DFT results

Bi3Ni2MnO3(PO4)3 in #2; r2SCAN+U (remark: the magnetic order is undecided); maximum atomic magnetic moment μ_max: 4.19 Bohr magnetons; Js: 0.00 T; energy of the lowest non-ferromagnetic order relative to the ferromagnetic state: -3 meV per magnetic atom
HfFe6Sn6 in #191; r²SCAN; maximum atomic magnetic moment μ_max: 2.70 Bohr magnetons; Js: 0.00 T; spin polarization ratio at the Fermi energy (absolute value): 0.00 %; energy of the lowest non-ferromagnetic order relative to the ferromagnetic state: -10 meV per magnetic atom
Gd3BiTi4O14 in #4; r2SCAN+U (remark: the magnetic order is undecided); maximum atomic magnetic moment μ_max: 6.89 Bohr magnetons; Js: 0.31 T
FeO in C2/c; r2SCAN+U; maximum atomic magnetic moment μ_max: 3.39 Bohr magnetons; Js: 0.00 T; energy of the lowest non-ferromagnetic order relative to the ferromagnetic state: -52 meV per magnetic atom; vs measured: FeO (Fm-3m): ordered moment 4.03 μB (for Fe, for the composition Fe₀.₉₉O, at 8 K, by neutron diffraction, on a powder)
SrFe2O4 in #4; r²SCAN; maximum atomic magnetic moment μ_max: 3.50 Bohr magnetons; Js: 0.00 T; energy of the lowest non-ferromagnetic order relative to the ferromagnetic state: -418 meV per magnetic atom
Na2LiMnF5 in #46; r2SCAN+U; maximum atomic magnetic moment μ_max: 4.21 Bohr magnetons; Js: 0.00 T; energy of the lowest non-ferromagnetic order relative to the ferromagnetic state: -17 meV per magnetic atom
Fe3O2(O2)3 in #166; r²SCAN (remark: the magnetic order is undecided); maximum atomic magnetic moment μ_max: 3.65 Bohr magnetons; Js: 0.55 T; spin polarization ratio at the Fermi energy (absolute value): 43 %; energy of the lowest non-ferromagnetic order relative to the ferromagnetic state: -213 meV per magnetic atom
Ta2O3N in Pn-3m; GGA-PBEsol; maximum atomic magnetic moment μ_max: 0.23 Bohr magnetons; Js: 0.17 T; spin polarization ratio at the Fermi energy (absolute value): 74 %; energy of the lowest non-ferromagnetic order relative to the ferromagnetic state: 11 meV per magnetic atom
Cs3Ge in C2; r²SCAN; maximum atomic magnetic moment μ_max: 0.09 Bohr magnetons; Js: 0.00 T; spin polarization ratio at the Fermi energy (absolute value): 0.00 %
Cu5V2O10 in #14; r2SCAN+U; maximum atomic magnetic moment μ_max: 0.70 Bohr magnetons; Js: 0.00 T; energy of the lowest non-ferromagnetic order relative to the ferromagnetic state: -9 meV per magnetic atom
Cd3FeSe4 in #25; r²SCAN; maximum atomic magnetic moment μ_max: 3.35 Bohr magnetons; Js: 0.00 T; energy of the lowest non-ferromagnetic order relative to the ferromagnetic state: -27 meV per magnetic atom
Ti2TaGaH in P4/mmm; r²SCAN (remark: the magnetic order is undecided); maximum atomic magnetic moment μ_max: 0.15 Bohr magnetons; Js: 0.11 T; spin polarization ratio at the Fermi energy (absolute value): 23 %; energy of the lowest non-ferromagnetic order relative to the ferromagnetic state: 4 meV per magnetic atom
Sr3RuO5 in P4/mmm; r²SCAN (remark: the magnetic order is undecided); maximum atomic magnetic moment μ_max: 0.98 Bohr magnetons; Js: 0.00 T; spin polarization ratio at the Fermi energy (absolute value): 0.00 %; energy of the lowest non-ferromagnetic order relative to the ferromagnetic state: -3 meV per magnetic atom
Li3MgS8 in #148; r²SCAN; maximum atomic magnetic moment μ_max: 0.23 Bohr magnetons; Js: 0.00 T; spin polarization ratio at the Fermi energy (absolute value): 0.00 %; energy of the lowest non-ferromagnetic order relative to the ferromagnetic state: -17 meV per magnetic atom
CrMoO4 in #65; r²SCAN; maximum atomic magnetic moment μ_max: 2.33 Bohr magnetons; Js: 0.00 T; energy of the lowest non-ferromagnetic order relative to the ferromagnetic state: -32 meV per magnetic atom
Li2NbMoO6 in #146; r²SCAN (remark: the magnetic order is undecided); maximum atomic magnetic moment μ_max: 0.46 Bohr magnetons; Js: 0.11 T; spin polarization ratio at the Fermi energy (absolute value): 100 %; energy of the lowest non-ferromagnetic order relative to the ferromagnetic state: 2 meV per magnetic atom
GdLuO3 in #148; HSE; maximum atomic magnetic moment μ_max: 6.86 Bohr magnetons; Js: 0.00 T; energy of the lowest non-ferromagnetic order relative to the ferromagnetic state: -1 meV per magnetic atom
Hf6VN7 in R-3; r²SCAN; maximum atomic magnetic moment μ_max: 1.83 Bohr magnetons; Js: 0.00 T; spin polarization ratio at the Fermi energy (absolute value): 0.00 %; energy of the lowest non-ferromagnetic order relative to the ferromagnetic state: -78 meV per magnetic atom
FePdPtTiO6 in Cccm; r2SCAN+U; maximum atomic magnetic moment μ_max: 3.54 Bohr magnetons; Js: 0.00 T; energy of the lowest non-ferromagnetic order relative to the ferromagnetic state: -5 meV per magnetic atom
MgRhBi in I4/mmm; r2SCAN+rVV10; maximum atomic magnetic moment μ_max: 0.40 Bohr magnetons; Js: 0.00 T; spin polarization ratio at the Fermi energy (absolute value): 0.00 %; energy of the lowest non-ferromagnetic order relative to the ferromagnetic state: -10 meV per magnetic atom
CrTaO4 in Imma; r2SCAN+U; maximum atomic magnetic moment μ_max: 2.45 Bohr magnetons; Js: 0.00 T; energy of the lowest non-ferromagnetic order relative to the ferromagnetic state: -5.2 meV per magnetic atom
Mn2PtO6 in Pbcn; r2SCAN+U; maximum atomic magnetic moment μ_max: 2.57 Bohr magnetons; Js: 0.00 T; energy of the lowest non-ferromagnetic order relative to the ferromagnetic state: -22 meV per magnetic atom
tetragonal cerium vanadate in #141; r2SCAN+U; maximum atomic magnetic moment μ_max: 0.89 Bohr magnetons; Js: 0.00 T; energy of the lowest non-ferromagnetic order relative to the ferromagnetic state: -35 meV per magnetic atom
Na6Cu3Ti2SnO12 in #12; r2SCAN+U (remark: the magnetic order is undecided); maximum atomic magnetic moment μ_max: 0.69 Bohr magnetons; Js: 0.13 T; energy of the lowest non-ferromagnetic order relative to the ferromagnetic state: 0.0 meV per magnetic atom
NiIr3 in #221; r²SCAN; maximum atomic magnetic moment μ_max: 0.94 Bohr magnetons; Js: 0.51 T; spin polarization ratio at the Fermi energy (absolute value): 10 %; energy of the lowest non-ferromagnetic order relative to the ferromagnetic state: 27 meV per magnetic atom
vanadium monoxide (VO) in #2; SCAN; maximum atomic magnetic moment μ_max: 1.72 Bohr magnetons; Js: 0.00 T; energy of the lowest non-ferromagnetic order relative to the ferromagnetic state: -208 meV per magnetic atom
Ti3Ta2V4WO20 in Cmmm; r2SCAN+U; maximum atomic magnetic moment μ_max: 1.52 Bohr magnetons; Js: 0.00 T; energy of the lowest non-ferromagnetic order relative to the ferromagnetic state: -12 meV per magnetic atom
CuRuO2 in P21/m; r2SCAN+U; maximum atomic magnetic moment μ_max: 0.64 Bohr magnetons; Js: 0.00 T; energy of the lowest non-ferromagnetic order relative to the ferromagnetic state: -1 meV per magnetic atom
KUS3 in #62; HSEsol; maximum atomic magnetic moment μ_max: 1.15 Bohr magnetons; Js: 0.00 T; energy of the lowest non-ferromagnetic order relative to the ferromagnetic state: -14 meV per magnetic atom
CaCo2MnO6 in #8; r²SCAN (remark: the magnetic order is undecided); maximum atomic magnetic moment μ_max: 2.50 Bohr magnetons; Js: 0.31 T; energy of the lowest non-ferromagnetic order relative to the ferromagnetic state: 0.0 meV per magnetic atom
tangeite CaCuVO4(OH); r²SCAN (remark: the magnetic order is undecided); maximum atomic magnetic moment μ_max: 0.69 Bohr magnetons; Js: 0.12 T; energy of the lowest non-ferromagnetic order relative to the ferromagnetic state: 0.0 meV per magnetic atom
Sc4Os6AlSi in #164; r²SCAN (remark: the magnetic order is undecided); maximum atomic magnetic moment μ_max: 0.41 Bohr magnetons; Js: 0.15 T; spin polarization ratio at the Fermi energy (absolute value): 40 %; energy of the lowest non-ferromagnetic order relative to the ferromagnetic state: 1 meV per magnetic atom